Crystal, Space group, Method, Remark, Total magnetic moment per atom [μB per atom], observed
monoclinic LuSiF7, No. 4, r2SCAN, -, 0.00, -
aragonite CaCO3, Pnma, r2SCAN+rVV10, -, 0.00, -
tetragonal USeS, No. 129, r2SCAN, -, 0.00, "USeS (PbCl2 type, Pnma): saturation moment per atom 0.333 μB"
trigonal Pb2MgF6, No. 156, r2SCAN+rVV10, -, 0.00, -
tetragonal manganese selenide (MnSe), No. 129, HSE06, -, 0.00, -
monoclinic LiAg2SbS3, No. 9, r2SCAN+rVV10, -, 0.00, -
Fr2Rb2Al5F19, P4mm, r2SCAN, -, 0.00, -
tetragonal Li2TiSnO5, No. 129, HSE06, -, 0.00, -
AgPt2O4, R-3m, r2SCAN, -, 0.00, -
LiMgNi2O4, Imma, PBE, -, 0.38, -
monoclinic TaNbO4Cl2, No. 11, r2SCAN+rVV10, -, 0.00, -
tetragonal CaMn2B2, No. 139, r2SCAN, -, 0.79, -
monoclinic AgAuF9, No. 8, PBE, -, 0.09, -
monoclinic Ca2SbSI5, No. 12, r2SCAN+rVV10, -, 0.00, -
triclinic NaH2S2O7F, No. 2, r2SCAN+rVV10, -, 0.00, -
cubic perovskite BaCrO3, -, r2SCAN, -, 0.00, -
Mn3Be2N, C2/m, r2SCAN+rVV10, -, 0.00, -
ScPtSi, P-62m, PBE, -, 0.00, -
rutile-type chromium dioxide, -, r2SCAN, -, 0.67, "saturation moment per atom 0.63 μB (powder, 5 K, SQUID magnetometry)"
cubic Pa2TcCu, No. 225, r2SCAN, -, 0.00, -
CsTlPdF6, F-43m, r2SCAN, -, 0.00, -
rhombohedral sodium bismuth titanate (NaBiTi2O6), No. 146, r2SCAN, -, 0.00, -
tetragonal U(BH4)4, No. 97, r2SCAN+rVV10, the magnetic order is undecided, 0.10, -
hexagonal UPdSn, No. 194, r2SCAN, -, 0.00, -